First-principles data

- Ru2PtNi [P-6m2, hexagonal]: vdW-DF2 mean density of states in a window of roughly ±0.2 eV centred on EF 1.571 states/eV per atom
- cinnabar-type mercury telluride: LDA+SOC elastic stiffness c44 22.08 GPa, νH 0.297, vL (polycrystal) 2.536 km s⁻¹, S-wave velocity of the polycrystalline material 1.362 km s⁻¹, Debye temperature derived from elastic moduli 148.4 K [experimental value: HgTe (F-43m): Poisson's ratio = 0.344 (isotropic average of measured elastic constants), longitudinal speed of sound = 2.76 km/s (298 K); HgTe (sphalerite, F-43m): Debye temperature = 144 K (0 K)]
- Al3PSb2 [Imm2, orthorhombic]: DFT-PBEsol calculated Eg^dir 0.772 eV
- vanadium disulfide (VS2), ultrathin sheet: revPBE (remark: doubtful) total magnetic moment per atom 0.22 μB per atom